Lattice constant a: calculated and measured

TbNi4B (P6/mmm)
- calculated, DFT-PBE: 4.97 Å
- lab: 4.998 Å (298 K)

Sr2FeMoO6 (Fm-3m)
- calculated, DFT-PBEsol: 7.855 Å
- lab: 7.888 Å (double perovskite)

Y7Rh3 (P63mc)
- calculated, DFT (r2SCAN): 9.813 Å
- lab: 9.793 Å (D10/2 (Th7Fe3 type))
- lab: 9.775 Å (Th7Fe3 type)

YN (Fm-3m)
- calculated, DFT (LDA): 4.81 Å
- lab: 4.877 Å (NaCl type, 296 K)
- lab: 4.88 Å (X-ray diffraction)
- lab: 4.894 Å (powder)
- lab: 4.894 Å (diffraction)

Sm2CN2O2 (P-3m1)
- calculated, DFT-PBEsol: 3.793 Å
- lab: 3.828 Å (powder X-ray diffraction)

EuCuSb (P63/mmc)
- calculated, DFT-PBEsol: 4.423 Å
- lab: 4.512 Å
- lab: 4.507 Å (X-ray diffraction)
- lab: 4.513 Å (hexagonal ABC-type layered, single crystal, 300 K, single-crystal X-ray diffraction)

YTlSe2 (R-3m)
- calculated, DFT (r2SCAN): 4.17 Å
- calculated, DFT-PBEsol: 4.106 Å
- lab: 4.2 Å (α-NaFeO2 type)

NaErO2 (R-3m)
- calculated, DFT-PBEsol: 3.363 Å
- lab: 3.384 Å (diffraction)

Nb3Au2 (I4/mmm)
- calculated, DFT (r2SCAN): 3.401 Å
- calculated, DFT-PBEsol: 3.371 Å
- lab: 3.38 Å (diffraction)

EuAuAs (P63/mmc)
- calculated, DFT-PBEsol: 4.417 Å
- lab: 4.445 Å

cinnabar (HgS) (P3221)
- calculated, PBE+D3(BJ): 4.165 Å
- calculated, DFT (r2SCAN): 4.272 Å
- calculated, DFT-PBEsol: 4.11 Å
- calculated, r2SCAN+rVV10: 4.161 Å
- calculated, HSE06+D3: 4.28 Å
- lab: 4.149 Å (α, cinnabar)
- lab: 4.146 Å (cinnabar)
- lab: 4.145 Å (cinnabar)

CdI2 (P-3m1)
- calculated, HSE06+D3: 4.276 Å
- lab: 4.24 Å (diffraction)

Sm3Ni6Ga2 (Im-3m)
- calculated, DFT-PBE: 8.98 Å
- lab: 8.978 Å

EuNi9In2 (P4/mbm)
- calculated, PBE+U: 8.278 Å
- lab: 8.246 Å (YNi9In2 type)

Ba8V7O22 (R-3m)
- calculated, DFT (r2SCAN): 5.776 Å
- lab: 5.784 Å (diffraction)

β-LiSn (I41/amd)
- calculated, DFT (r2SCAN): 4.433 Å
- lab: 4.387 Å (experimental cell quoted from ICSD 107516)